| compound | space group | experimental value | method | remark | result |
|---|---|---|---|---|---|
| chalcopyrite silver gallium selenide | - | volume 24.26 Å³/atom (diffraction) | BEEF-vdW | - | average volume per atom 26.5 A^3/atom |
| scheelite-type strontium molybdate | - | highest zone-centre phonon 886 cm⁻¹ (powder, FT-Raman) | r2SCANh | without LO-TO splitting | highest Γ-point phonon frequency 922 cm-1 |
| sinoite (disilicon dinitride oxide) | - | - | B3LYP | - | calculated E_gap 6.82 eV |
| rock-salt KBr | Fm-3m | a = 6.58 Å (rock-salt, powder X-ray diffraction) | optB88-vdW | - | lattice parameter along the a axis 6.559 Å |
| BaFeSi4O10 | P4/ncc | - | vdW-DF2 | - | shear modulus (isotropic average) 27.9 GPa; E_iso 75.2 GPa; ν_iso 0.347; C11 157 GPa; C12 84.1 GPa; C13 53.5 GPa |
| chrysoberyl (beryllium aluminate) | - | shear modulus 160 GPa (single crystal, aggregate average of measured single-crystal elastic constants), Young's modulus 446 GPa, Poisson's ratio 0.3 | LDA | - | shear modulus (isotropic average) 162 GPa; E_iso 395 GPa; ν_iso 0.223; C11 442 GPa; C12 128 GPa; C13 116 GPa |
| rock-salt terbium nitride | - | formation enthalpy -350 kJ/mol, or -1.8 eV/atom (powder, 298 K, oxide melt solution calorimetry) | PBE+D3 | - | enthalpy of formation -1.77 eV atom⁻¹ |
| pyrochlore yttrium dititanate | No. 227 | a = 10.095 Å (pyrochlore, X-ray diffraction) | r²SCAN | - | lattice parameter along the a axis 10.095 Å |